Cs2YScS4 (P-3m1) | PBEsol (remark: without LO-TO splitting) | top optical phonon: 330 cm⁻¹
trigonal Ga₂Zn₂YSr (P-3m1) | r2SCAN (remark: without LO-TO splitting) | top optical phonon: 210 cm⁻¹
rhombohedral InScN₂ (R-3m), pressurized to 5 GPa | PBEsol (remark: without LO-TO splitting) | top optical phonon: 599 cm⁻¹
cubic CuBa₄ (Pm-3m), using the Ba₄Pt cell parameters | SG4 (remark: without LO-TO splitting) | top optical phonon: 126 cm⁻¹
tetragonal AgPdEr₂ (P4/mmm) | PET-OMat-S (machine-learned potential) (remark: without LO-TO splitting) | top optical phonon: 117 cm⁻¹
tetragonal CuSrO₂, uniaxial ε_[100] = +2.25%, ε⊥ = 0 | HSE06 (remark: without LO-TO splitting) | top optical phonon: 503 cm⁻¹ [expt.: unstrained CuSrO2 (Cmcm): highest zone-centre phonon = 580 cm⁻¹ (single crystal, polarized far-infrared reflectivity fit)]
monoclinic SnSiGe₂ (Pm) | r2SCAN (remark: without LO-TO splitting) | top optical phonon: 384 cm⁻¹
tetragonal RhZrTi₄ (P4/mmm) | PBEsol (remark: without LO-TO splitting) | top optical phonon: 307 cm⁻¹
Ca3ZnO4 (Cmmm) | PBEsol (remark: without LO-TO splitting) | top optical phonon: 513 cm⁻¹
monoclinic SnGe₃S₄ (Pm), +2.4% (001) biaxial strain, out-of-plane dimension fixed | r2SCAN+rVV10 (remark: without LO-TO splitting) | top optical phonon: 331 cm⁻¹
orthorhombic Cu₂SiS₃ (Cmc2₁), +2.25% (010) biaxial strain, out-of-plane dimension fixed | r2SCAN (remark: without LO-TO splitting) | top optical phonon: 530 cm⁻¹
ZrS2Br2 (C2/m) | r2SCAN+D3(BJ)-ATM (remark: without LO-TO splitting) | top optical phonon: 557 cm⁻¹
orthorhombic AgYSrSe₃ (Cmcm) | r2SCAN (remark: without LO-TO splitting) | top optical phonon: 191 cm⁻¹
cubic GaCuRhTi (F-43m) | PBEsol (remark: without LO-TO splitting) | top optical phonon: 242 cm⁻¹
orthorhombic WNb₂CN₂ (Amm2), [010], [001] shear strain component = +1.5% | PBEsol (remark: without LO-TO splitting) | top optical phonon: 637 cm⁻¹
CdRhPdZn (F-43m) | PBEsol (remark: without LO-TO splitting) | top optical phonon: 204 cm⁻¹
hexagonal Ca₃As₂P (P-62m), uniaxial strain ε = +0.75% along [0001] | PBEsol (remark: without LO-TO splitting) | top optical phonon: 398 cm⁻¹
orthorhombic V₅Si (Cmmm), pressurized to 3 GPa | PET-OMAD-S (machine-learned potential) (remark: without LO-TO splitting) | top optical phonon: 403 cm⁻¹
In6Al2O (Fm-3m), on the lattice of Sc6Al2O | HSE03 (remark: without LO-TO splitting) | top optical phonon: 277 cm⁻¹
rhombohedral Cd₅S₂Se₃ (R-3m) | SevenNet-0 (machine-learned potential) (remark: without LO-TO splitting) | top optical phonon: 247 cm⁻¹
rhombohedral Mg₄HgS₂Te₃ (R3m) | MACE-MPA-0 (machine-learned potential) (remark: without LO-TO splitting) | top optical phonon: 348 cm⁻¹
monoclinic SnGe₃Se₃Te (Pm), -1.6% equibiaxial strain in (001) | rVV10 (remark: without LO-TO splitting) | top optical phonon: 204 cm⁻¹
tetragonal NbCuNa₂S₄ (I-42m) | r2SCAN (remark: without LO-TO splitting) | top optical phonon: 412 cm⁻¹
orthorhombic AlGaS₂ (Pnma) | PET-OMat-S (machine-learned potential) (remark: without LO-TO splitting) | top optical phonon: 503 cm⁻¹
Hf3N4 (C2/m), -0.75% biaxial strain in the (001) plane | PBEsol (remark: without LO-TO splitting) | top optical phonon: 759 cm⁻¹
trigonal Cd₃BeTe₄ (P3m1) | PBEsol (remark: without LO-TO splitting) | top optical phonon: 451 cm⁻¹
tetragonal AgPtW (P4/nmm) | HSE06 (remark: without LO-TO splitting) | top optical phonon: 225 cm⁻¹
YTeI (Pmmn) | HSE06+D3 (remark: without LO-TO splitting) | top optical phonon: 186 cm⁻¹
tetragonal Ni₂YMg₂ (I4/mmm) | PBEsol (remark: without LO-TO splitting) | top optical phonon: 352 cm⁻¹
tetragonal Sr₂STe (P4/mmm), using the Ba₂STe cell parameters | PET-OMAD-S+D3(BJ) (machine-learned potential) (remark: without LO-TO splitting) | top optical phonon: 137 cm⁻¹
orthorhombic Ti₂CdZnMg₂O₈ (Imm2) | SevenNet-l3i5 (machine-learned potential) (remark: without LO-TO splitting) | top optical phonon: 694 cm⁻¹
CrB-type ScSi (Cmcm), pressurized to 5 GPa | PET-OMat-S (machine-learned potential) (remark: without LO-TO splitting) | top optical phonon: 408 cm⁻¹